First-principles data

1. Ga3Al5P7As (space group R3m): DFT (PBEsol) volume 20.6 A^3/atom
2. CoRhMnGe (space group #216): DFT (PBEsol) volume 12.5 A^3/atom
3. InPdF6 (space group #2): r2SCAN meta-GGA volume 13.6 A^3/atom
4. Y2BaSe3 (space group #164), P-3m1 ordering: r2SCAN meta-GGA volume 27.3 A^3/atom
5. PtCo2FeN (space group #123), at a pressure of 12 GPa: MACE-MPA-0 (machine-learned potential) volume 10.3 A^3/atom
6. NbCsRb2O4 (space group #121): AM05 volume 25.3 A^3/atom
7. BAs (space group #136): HSE06 hybrid DFT volume 14.3 A^3/atom; vs experimental value: BAs (F-43m): volume = 13.63 Å³/atom (diffraction)
8. Sn3InAu10Co2 (space group #8), ferromagnetic (110) sheets with alternating magnetization: DFT (PBEsol) volume 17.6 A^3/atom
9. ZrMgN2 (space group #141): DFT-LDA volume 11.1 A^3/atom
10. Cu5NiIr (space group #8): PET-OMat-S (machine-learned potential) volume 12.1 A^3/atom
11. BiPd6As (space group #166), +0.75% strain applied along the [0001] axis: r2SCAN meta-GGA volume 16.5 A^3/atom
12. Ga7As3Bi4 (space group #160): DFT (PBEsol) volume 27.7 A^3/atom
13. ZnAu2Sc3 (space group #123): r2SCAN meta-GGA volume 19.1 A^3/atom
14. CaCu (space group Pm-3m): mBEEF volume 23.2 A^3/atom
15. CoRu (space group #51): PET-OMat-S (machine-learned potential) volume 12.1 A^3/atom
16. Sn2Pt4MgSr (space group #166): SevenNet-l3i5 (machine-learned potential) volume 20.8 A^3/atom
17. AuAgCs2S2 (space group #187), ordering with P-6m2 symmetry, 0% of pairs unlike: DFT (PBEsol) volume 28.1 A^3/atom
18. Ni3BaSi (space group #129): SevenNet-0 (machine-learned potential) volume 18.0 A^3/atom
19. Pd6ZrLa (space group #123), +1.5% strain applied along the [100] axis: MACE-MPA-0 (machine-learned potential) volume 17.8 A^3/atom
20. CdPb2Br6 (space group #162), -0.5% strain applied along the [11-20] axis: r2SCAN+rVV10 volume 33.4 A^3/atom
21. Nb2SiSTe (space group #156): optB88-vdW volume 21.4 A^3/atom
22. In2Au4SbP (space group I4/mmm): r2SCAN meta-GGA volume 21.6 A^3/atom
23. PtZrGe (space group #62), biaxial ε∥ = +1%, (001) plane: r2SCAN meta-GGA volume 17.3 A^3/atom; vs experimental value: unstrained PtZrGe (Pnma): volume = 16.91 Å³/atom (295 K, diffraction)
24. PtTi3S8 (space group #164): HSE06+D3 volume 19.5 A^3/atom
25. Lu2AsTe (space group P3m1): PET-OMAD-S (machine-learned potential) volume 24.9 A^3/atom
26. SnSi2 (space group #139): GFN1-xTB (tight binding) volume 16.7 A^3/atom
27. B2 AlIr (space group #221), biaxial ε∥ = -0.75%, (111) plane: DFT-LDA volume 13.0 A^3/atom
28. RuCoFeGe (space group #160): DFT (PBEsol) volume 12.2 A^3/atom
29. Ti2CN (space group C2/m): CHGNet 0.3.0 (machine-learned potential) volume 9.9 A^3/atom
30. CCl3F3Ge (space group C2/m), +3% uniaxial strain along [100]: rVV10 volume 21.5 A^3/atom
31. Ni4Ru2WNbSi10 (space group #5), at a pressure of 3 GPa: r2SCAN meta-GGA volume 14.1 A^3/atom
32. Co8Sn (space group I4/mmm), no spin: DFT (PBEsol) volume 10.9 A^3/atom